Calculated properties

Q: What does HSE06@PBE give for monoclinic MgCd2ZnTe4 (magnesium cadmium zinc telluride) (Cm)?
A: The calculated minimum vertical band gap is 1.840 eV.

Q: What does HSEsol give for hexagonal germanium monoselenide (P63mc)?
A: The calculated minimum vertical band gap is 1.659 eV.
In experiments on GeSe (Pnma), the smallest direct gap is 1.15 eV (single crystal, room-temperature absorption).

Task: estimate the HSEsol result for tetragonal sodium disilicate (P4/mmm) (+0.5% biaxial strain in the (100) plane).
Answer: calculated minimum vertical band gap 4.439 eV

Task: estimate the GFN1-xTB (tight binding) result for TiS2 (I-42d) (at 0.5 GPa) (remark: doubtful: it relaxed to a cell whose proportions differ from the given one's by over 8%).
Answer: calculated minimum vertical band gap 1.379 eV

Q: What does PW91 give for trigonal HgAs2O6 (P-31m)?
A: The calculated minimum vertical band gap is 1.482 eV.

Task: estimate the HSE03 result for Mg2CdZn3O6 (P3m1) (+2.4% biaxial strain in the (11-20) plane, other dimensions held).
Answer: calculated minimum vertical band gap 2.464 eV

Q: What does LDA give for Rb2AgSb (Cmcm) (+1.6% biaxial strain in the (100) plane)?
A: The calculated minimum vertical band gap is 1.086 eV.

Q: What does AM05 give for trigonal YLuO3 (yttrium lutetium oxide) (P3m1) (+2% biaxial strain in the (11-20) plane)?
A: The calculated minimum vertical band gap is 3.923 eV.

Task: estimate the PBEsol result for GeSi2O6 (C222) (-1% biaxial strain in the (001) plane).
Answer: calculated minimum vertical band gap 4.408 eV

Q: What does HSE06@PBE give for orthorhombic silver niobium oxide (Cmcm) (+1% uniaxial strain along [001], other dimensions held)?
A: The calculated minimum vertical band gap is 2.909 eV.
Experiment gives AgNbO3 (Pbcm) an optical gap of 2.8 eV (roughly, at an unstated temperature, by optical absorption, on a polycrystal).

Q: What does PBE give for 3R-copper(I) aluminate?
A: The calculated minimum vertical band gap is 2.657 eV.

Q: What does PBEsol0 give for cubic ordered CsI0.5Br0.5 (Fm-3m) (-0.8% biaxial strain in the (001) plane)?
A: The calculated minimum vertical band gap is 5.882 eV.

Q: What does HSEsol give for a 2D form of HfSnS4 (hafnium tin sulfide)?
A: The calculated minimum vertical band gap is 1.762 eV.

Task: estimate the HSE06@PBE result for SiPBr (Ima2).
Answer: calculated minimum vertical band gap 1.946 eV

Q: What does PBEsol give for matlockite-type SrFBr (P4/nmm) (+5.4% shear strain between [001] and [110])?
A: The calculated minimum vertical band gap is 4.932 eV.

Task: estimate the HSE06@PBE result for wurtzite Si0.5Ge0.5 (-1.6% biaxial strain in the (0001) plane).
Answer: calculated minimum vertical band gap 1.387 eV

Task: estimate the optB86b-vdW result for orthorhombic AsTaO4 (Cmmm) (on the lattice of SbTaO4).
Answer: calculated minimum vertical band gap 1.674 eV

Task: estimate the TASK result for rhombohedral Rb3Au3Sb2 (rubidium gold antimonide) (R-3m).
Answer: calculated minimum vertical band gap 2.305 eV

Q: What does PBE+D3(BJ) give for Sn5MgO6 (P4mm) (at 4 GPa) (remark: doubtful: the gap is so narrow that the bands may be crossed or inverted)?
A: The calculated minimum vertical band gap is 1.393 eV.

Q: What does PBE0 give for CoSbS (P213) (-2.4% biaxial strain in the (001) plane)?
A: The calculated minimum vertical band gap is 2.193 eV.
Measurements on unstrained CoSbS (Pbca) find a band gap of 0.69 eV (thermal gap from high-temperature resistivity, Arrhenius fit of resistivity).

Task: estimate the HSEsol result for orthorhombic BaCaTi2O6 (barium calcium titanium oxide) (Pmm2).
Answer: calculated minimum vertical band gap 4.138 eV

Task: estimate the HSE06@PBE result for scheelite-type HfSiO4 (I41/a).
Answer: calculated minimum vertical band gap 7.080 eV

Q: What does optB88-vdW give for wurtzite cadmium selenide (P63mc)?
A: The calculated minimum vertical band gap is 0.551 eV.
In experiments on it, the band gap is 1.74 eV (hexagonal).

Task: estimate the HSE06 result for hexagonal gallium(III) nitride.
Answer: calculated minimum vertical band gap 2.938 eV
As measured, GaN (P63mc) has a band gap of 3.36 eV (hexagonal, 300 K).